Ca11Au4In9 [Cmmm] by r2SCAN -> electric field gradient V_zz at Au 35.2 ×10²¹ V/m², EFG asymmetry parameter η at the Au site 0.48, size of the Au NMR quadrupolar coupling C_Q 465 MHz, maximum gold nuclear quadrupole resonance (NQR) frequency 241 MHz
CsHgBr2F [P21/m] by r²SCAN+rVV10 -> size of the Hg NMR quadrupolar coupling C_Q 317 MHz, maximum mercury nuclear quadrupole resonance (NQR) frequency 171 MHz
R-niobia, F_O center, site 4i at 0.15 0 0.51, in the growth that favours it most by r²SCAN with HSE06 band edges (remark: further charges may be stable) -> defect formation energy at the valence band maximum (q = +1) -3.17 eV
Sr3Au2Zn3 [Cmcm] by r2SCAN -> electric field gradient V_zz at Au 23.7 ×10²¹ V/m², EFG asymmetry parameter η at the Au site 0.10, size of the Au NMR quadrupolar coupling C_Q 314 MHz, maximum gold nuclear quadrupole resonance (NQR) frequency 157 MHz
Cs4RbAu2H [C2/m] by r2SCAN -> number of electrons outside the atoms per formula unit 0.12
Rb2HgUCl6 [P21/m] by r²SCAN+rVV10 -> absolute value of the spin moment μ_S at the U site (SOC included) 1.75 Bohr magnetons, total spin moment (SOC included) 1.89 μB per formula unit
α-GeTe [R3m] by SCAN -> polycrystalline shear modulus G 31.7 GPa, isotropic Young's modulus 75.4 GPa, isotropic transverse contraction ratio 0.190, elastic stiffness constant C11 104 GPa, elastic stiffness constant C12 16.9 GPa, elastic stiffness constant C13 22.1 GPa; vs experiment: shear modulus = 23.4 GPa (ultrasonic pulse-echo time of flight), Young's modulus = 58.5 GPa (rhombohedral, ceramic, 300 K, derived from ultrasonic sound velocities), Poisson's ratio = 0.27 (resonant ultrasound spectroscopy at room temperature)
YIr2Ge2 [I4/mmm] by r2SCAN -> electric field gradient V_zz at Ir -3.90 ×10²¹ V/m², EFG asymmetry parameter η at the Ir site 0.00, size of the Ir NMR quadrupolar coupling C_Q 77.0 MHz, maximum iridium nuclear quadrupole resonance (NQR) frequency 38.5 MHz
GeI2 (germanium diiodide) [R-3m] by r²SCAN+rVV10 and r²SCAN -> m_pol (holes) 2.9 mₑ
MgV2Rh3 [P4/mmm] by r2SCAN -> θ_CW 177 K
CaMnIn5 [P4/mmm] by r²SCAN + spin-orbit coupling -> orbital magnetic moment of manganese with spins along c 0.000 Bohr magnetons, orbital magnetic moment of manganese with spins along the a axis 0.011 Bohr magnetons
Sr8CuGa2 [C2/m] by r2SCAN -> Sr 4d projected DOS at the Fermi level (states/eV per Sr atom) 0.48, Cu 3d projected DOS at the Fermi level (states/eV per Cu atom) 0.029, Ga 4s projected DOS at the Fermi level (states/eV per Ga atom) 0.019, Ga 4p projected DOS at the Fermi level (states/eV per Ga atom) 0.61
Cr2(CN2)3 (chromium carbodiimide) [R-3c], at 600 K by r2SCAN -> grain-interior phonon thermal conductivity parallel to a at 100 nm grain size 8.1 W m-1 K-1, intragranular κ_lat along the b axis (grain size 100 nm) 8.1 W m-1 K-1, phonon thermal conductivity in the c direction inside one 100 nm grain 8.5 W m-1 K-1
lithiowodginite (LiTa3O8) by r2SCAN -> hole Fröhlich parameter α_h 3.75, hole polaron binding energy 328 meV, m_pol (holes) 8.0 mₑ
NaBa3TaO6 [R-3c], W_Ta center by r²SCAN with HSE06 band edges -> transition level ε(0/+) measured from the VBM 3.96 eV, donor ionization energy (0/+) 0.96 eV, acceptor ionization energy (-/0) 4.38 eV, transition level ε(-/0) measured down from the CBM 0.55 eV, transition level ε(2-/-) measured from the VBM 4.79 eV, transition level ε(2-/-) measured down from the CBM 0.13 eV
stannite Cu2HgSiTe4, Cu_Hg center by DD-RSH-CAM -> transition level ε(-/0) measured down from the CBM 1.09 eV
La2NiIrGe4 [Amm2] by r2SCAN -> size of the Ir NMR quadrupolar coupling C_Q 90.2 MHz, maximum iridium nuclear quadrupole resonance (NQR) frequency 50.0 MHz
monoclinic HfO2 [P21/c], Ba on Hf's site next to C on O's site by PBE0 -> binding energy (energy released on pairing) for Ba_Hf^{2-} + C_O^{4+} ⇌ (Ba_Hf–C_O)^{2+} 3.66 eV, binding energy (energy released on pairing) for Ba_Hf^{2-} + C_O^{2-} ⇌ (Ba_Hf–C_O)^{4-} -1.75 eV
Sr3Pt2Sb3 [Cmcm] by r²SCAN+rVV10 -> electric field gradient V_zz at Pt 12.7 ×10²¹ V/m², EFG asymmetry parameter η at the Pt site 0.24
La2CoPtN [P4/mmm] by r²SCAN + spin-orbit coupling -> La orbital moment for magnetization along the b axis -0.012 Bohr magnetons, orbital magnetic moment of lanthanum with spins along the a axis 0.013 Bohr magnetons
NaTlIrF6 [P-31c] by r2SCAN -> electric field gradient V_zz at Tl -5.56 ×10²¹ V/m²
Cs2KHgBr5 [Cmc21] by r²SCAN+rVV10 -> electric field gradient V_zz at Hg -6.36 ×10²¹ V/m², EFG asymmetry parameter η at the Hg site 0.66
BaAgTeF [P4/nmm] by r²SCAN + spin-orbit coupling -> σ_a/τ (undoped, 900 K) 3.2e-05 ×10¹⁸ per Ω m s, conductivity-to-relaxation-time ratio (undoped, c direction, 900 K) 1.5e-05 ×10¹⁸ per Ω m s
NiRh4Ir [C2/c] by r²SCAN + spin-orbit coupling -> μ_orb of Ni (spins ∥ [1 0 0.72]) 0.061 Bohr magnetons, μ_orb of Ir (spins ∥ [1 0 0.72]) -0.017 Bohr magnetons, Ir orbital moment for magnetization along the b axis -0.003 Bohr magnetons